WC run on GaNi3 in Pm-3m, No. 221 finished: density of states within about 0.2 eV of the Fermi level = 0.975 states/eV per atom, mean Fermi velocity = 2.274 10⁵ m/s, spin polarisation near the Fermi level = -35.59 %, largest spin moment on one atom = 0.225 μB
PBEsol run on ordered In0.5Ga0.5P0.5Sb0.5 in P3m1, No. 156, (0001) in-plane biaxial strain of +0.5% finished: lattice constant a = 4.246 Å, lattice constant c = 6.944 Å, density = 5.166 g/cm³, mean distance to the nearest neighbour = 2.487 Å, shortest distance from Ga to its first shell of neighbours = 2.370 Å, longest distance from Ga to its first shell of neighbours = 2.625 Å
PET-OMat-S+D3(BJ) (machine-learned potential) run on CuPt-type In0.5Ga0.5P, (10-10) in-plane biaxial strain of -1.2% (remark: without LO-TO splitting) finished: highest zone-center phonon = 363 cm-1 [experimental value: unstrained In0.5Ga0.5P (alloy, F-43m): highest zone-centre phonon = 372 cm⁻¹ (infrared transmission)]
PBEsol run on AlGa4InP6 in P3m1, No. 156 finished: formation energy = -0.37 eV/atom
PBE run on diamond cubic Si in Fd-3m, No. 227 finished: calculated band gap = 0.61 eV [experimental value: band gap = 1.12 eV (adamantine, 300 K)]
PET-OMat-S (machine-learned potential) run on wurtzite AlP in P63mc, +3% uniaxial strain along [11-20] finished: volume = 21.2 Å³/atom
PET-OMat-S (machine-learned potential) run on C, free-standing 2D crystal, biaxial in-plane strain ε = +0.8% (remark: without LO-TO splitting) finished: highest zone-center phonon = 1507 cm-1
LDA run on CrFeSe2 in P-4m2, No. 115 finished: density of states within about 0.2 eV of the Fermi level = 0.636 states/eV per atom, mean Fermi velocity = 2.403 10⁵ m/s, spin polarisation near the Fermi level = -5.71 %, largest spin moment on one atom = 1.514 μB
PBEsol run on ordered Ga0.75Al0.25P in Amm2, No. 38, (001) in-plane biaxial strain of +0.75% finished: static dielectric constant = 12.3
PET-OMAD-S (machine-learned potential) run on Cu2Te in I41/amd, No. 141 finished: energy relative to the Fm-3m structure = 75.52 meV/atom
PBE run on LiBaBi in P-6m2 finished: elastic constant C33 = 54.42 GPa, elastic constant C44 = 13.63 GPa, Poisson's ratio (Hill average) = 0.217, longitudinal speed of sound in a polycrystal = 2.969 km/s, transverse speed of sound in a polycrystal = 1.785 km/s, elastic Debye temperature = 181.1 K
LDA run on TaPtSe4 in P2/m finished: density of states within about 0.2 eV of the Fermi level = 0.553 states/eV per atom
PBE run on Co2Fe4Mn in Fmm2, No. 42 finished: longest distance from Fe to its first shell of neighbours = 2.467 Å
r²SCAN+D3(BJ) run on ordered In0.5Ga0.5Se in P3m1, No. 156, (0001) in-plane biaxial strain of +0.75% finished: volume = 27.3 Å³/atom
PBEsol run on In3Al2P3As2 in Imm2 finished: formation energy = -0.31 eV/atom
HSE06 run on Sn2Si3Ge5 in C2 finished: calculated band gap = 1.03 eV
PBE run on CdGePbS4 in I-4, No. 82 finished: volume = 29.6 Å³/atom
PBE run on Cu2NiSn in Pm, No. 6 (remark: doubtful: it includes the strain energy of another functional's geometry) finished: formation energy = -0.04 eV/atom [experimental value: Cu2NiSn (alloy, Fm-3m): formation enthalpy = -56.39 kJ/mol, or -0.1461 eV/atom (298 K, tin solution drop calorimetry)]
PET-OMat-S (machine-learned potential) run on CaZn9Co2 in P6/mmm (remark: doubtful: it relaxed to a cell whose proportions differ from the given one's by over 8%) finished: bulk modulus = 52 GPa
PBE run on Na3Se4Ta in I-43m, No. 217 finished: density = 4.407 g/cm³, mean distance to the nearest neighbour = 2.672 Å, lattice constant a = 7.527 Å, mean distance from the Ta site to its 4 nearest neighbours = 2.425 Å
PET-OMAD-S (machine-learned potential) run on Sn2Hf3Ge5 in R3m finished: volume = 27.8 Å³/atom
PBEsol run on CrHfN3Nb in P3m1, No. 156 (remark: not the ground state) finished: formation energy = -1.24 eV/atom
PBEsol run on Al2O6ScY in P21/c, No. 14 finished: volume = 11.3 Å³/atom
PBEsol run on Mg7PbSe6Te2 in Amm2, No. 38, -2.4% uniaxial strain parallel to [001] finished: longest distance from Se to its first shell of neighbours = 2.601 Å, mean transverse strain = 1.031 %
r²SCAN run on BGaIn2N4 in Pm, No. 6 finished: formation energy = -0.12 eV/atom
PET-MAD-S 1.6+D3(BJ) (machine-learned potential) run on BiSbSeTe2 in R3m, No. 160 finished: volume = 31.7 Å³/atom
PBE run on As4CaNi4Rb in P4/mmm, No. 123 finished: largest spin moment on one atom = 0.000 μB
LDA run on gamma-N4Sn3, P = 9 GPa finished: electron effective mass = 0.15 m_e
revTPSS run on KO12P3Sn4 in R3c, No. 161, (0001) in-plane biaxial strain of +2.4% (remark: doubtful: the cells may differ in a second way, such as a distortion that only some of them made, so their differences needn't come from the stated change) finished: electron effective mass = 1.39 m_e
PBE run on ordered LuGa0.5Al0.5O3 in Cm, No. 8 finished: electron effective mass = 0.35 m_e
PW91 run on ordered SrHf0.5Zr0.5O3 in I4/m, No. 87 finished: electron effective mass = 0.65 m_e
PBE run on Nd2SbO2 in I4/mmm finished: calculated band gap = 0.00 eV